Computed values

## monoclinic Ga2S3 (space group Cc), no spin
r²SCAN+rVV10 results
volume per atom: 21 Å³ per atom
lab value: Ga2S3 (Cc): volume 21.34 Å³/atom (294 K, diffraction)